Calculated properties

| formula | space group | system | functional | volume [Å³ per atom] | measured |
|---|---|---|---|---|---|
| WFe₃O₆ | P1, #1 | - | r2SCAN+U | 11.1 | - |
| Ti₅Al₂N₈H₂ | P-3m1, #164 | - | DFT-r2SCAN | 9.6 | - |
| ternary skutterudite Co₂Ge₃Te₃ | - | - | DFT-r2SCAN | 20.7 | - |
| Pd₃BiTe₂ | P6₃/mmc, #194 | - | r2SCAN+rVV10 | 21.8 | - |
| GaCu₂Pb₃TlSiO₈ | P-1, #2 | - | r2SCAN+U | 17.4 | - |
| Re₂Cr₃C₄ | R3m, #160 | - | DFT-r2SCAN | 9.4 | - |
| Cu₃NaS₃ | P6₃/mmc, #194 | no spin | r2SCAN+rVV10 | 17.0 | - |
| GaNi₃Te₂ | P6₃/mmc, #194 | - | r2SCAN+rVV10 | 16.3 | - |
| NbCu₂TlS₄ | Ama2, #40 | - | DFT-HSE06 | 25.2 | - |
| Ga₂OF₄ | P2₁/c, #14 | - | DFT-r2SCAN | 10.7 | - |
| Sn₂AsTe | R-3m, #166 | - | DFT-PBEsol | 26.8 | - |
| In₄NbS₂ | P-3m1, #164 | - | r2SCAN+rVV10 | 23.1 | - |
| YCBr | C2/m, #12 | - | r2SCAN+D4 | 21.8 | - |
| K₃NaCaC₃N₆ | R-3m, #166 | - | DFT-r2SCAN | 15.2 | - |
| SnNi₃ | Fm-3m, #225 | - | DFT-r2SCAN | 12.6 | volume = 13.37 Å³/atom (diffraction) |
| NaSmW2O8 | I-4 | - | r2SCAN+rVV10 | 12.8 | - |
| PaC | I41md | - | DFT-r2SCAN | 16.0 | - |
| CaTe | P63/mmc | - | DFT-r2SCAN | 32.6 | CaTe (Fm-3m): volume = 31.93 Å³/atom (diffraction) |
| ZrW2N4 | Pbcn | no spin | DFT-r2SCAN | 11.4 | - |
| MnLa₂BaSeS₄ | I4/mcm, #140 | - | DFT-r2SCAN | 25.3 | - |
| SrPb(BO3)2 | R-3 | - | r2SCAN+rVV10 | 12.5 | - |
| Ir₄Sc₃Lu | Im-3m, #229 | - | DFT-r2SCAN | 17.1 | - |
| barium gallate (BaGa₂O₄) | P-31m, #162 | - | r2SCANh | 15.4 | - |
| In2O | Pa-3 | - | DFT-r2SCAN | 27.3 | - |